| Crystal | Symmetry | System | Functional | Calculated lowest direct band-gap energy E$_{dir}$ [eV] | lab value |
|---|---|---|---|---|---|
| PbGeO$_2$ | Cm | lattice fixed to that of SnGeO$_2$ | DFT-LDA | 1.441 | - |
| SrTiO$_3$ (strontium titanium trioxide) | R3m | - | GW (G0W0 from PBE) | 4.243 | SrTiO3 (cubic perovskite, Pm-3m): smallest direct gap = 3.75 eV (Γ-Γ) |
| B$_5$P$_3$As$_2$ | R3m | - | SCAN | 2.956 | - |
| In$_4$Se$_3$S | - | ultrathin sheet | HSE06@PBE | 2.353 | - |
| SnZrBa$_2$O$_6$ | P4/mmm | biaxial ε$_∥$ = +1.2%, (001) plane | DFT (PBE) | 2.271 | unstrained BaZr0.5Sn0.5O3 (alloy, Pm-3m): band gap = 4.2 eV (UV-vis diffuse reflectance at room temperature) |
| BiSeBr (bismuth selenide bromide) | Pnma | -0.8% uniaxial strain parallel to [100] | DFT-LDA | 1.464 | BiSeBr (Pnma): smallest direct gap = 1.54 eV (film, room-temperature photoluminescence peak) |
| Al$_5$In$_3$N$_8$ | P3m1 | - | DFT (PBEsol) | 0.394 | - |
| ZnSnO$_2$ | R3m | - | HSE06@PBE | 1.991 | - |
| GeSnO$_4$ | Cmmm | - | r2SCAN meta-GGA | 1.648 | - |
| GaInY$_2$O$_6$ | P$\bar{6}$m2 | +2.4% [11$\bar{2}$0]/[0001] shear strain | r2SCAN meta-GGA | 2.918 | - |
| TlAlPAs | P3m1 | on the lattice of InAlPAs | HSE06 hybrid DFT | 0.508 | - |
| AsTaO$_4$ | Pmn2$_1$ | lattice fixed to that of SbTaO$_4$ | PBE0@PBE | 4.353 | - |
| Ba$_2$OI$_2$ | Cmmm | +2% axial strain along [010] at fixed cross-section | GLLB-SC | 4.978 | - |
| InBiSe$_3$ | - | ultrathin sheet, +3.6% in-plane uniaxial strain perpendicular to the shortest lattice vector | DFT (PBE) | 0.866 | - |
| YAlO$_3$ (yttrium monoaluminate) | R$\bar{3}$c | - | DFT (PBEsol) | 5.097 | - |
| HfSc$_2$GeO$_7$ | Cmc2$_1$ | - | HSEsol | 3.379 | - |
| magnesite (magnesium carbonate) | - | - | DFT-LDA | 5.486 | - |
| wurtzite ZnS | P63mc | - | PBE+D3(BJ) | 2.160 | band gap = 3.91 eV (2H, 2 K, gap at Gamma) |
| W2Mo2STe7 | Pm | -1% uniaxial strain along [100] | HSE06@PBE | 1.239 | - |
| MoWSTe$_3$ | P3m1 | - | vdW-DF | 0.595 | - |
| Ga3P2As | Imm2 | -1.2% uniaxial strain along [001] | HSE06@PBE | 1.871 | - |
| MoW$_3$O$_{12}$ | Pmm2 | biaxial ε$_∥$ = -1.6%, (001) plane | HSE06@PBE | 1.978 | - |
| VCoSi | F-43m | +2% biaxial strain in the (001) plane | TPSS | 0.957 | - |
| Ge$_2$STe | Cm | biaxial ε$_∥$ = +2%, (001) plane | GW (G0W0 from PBE) | 0.840 | - |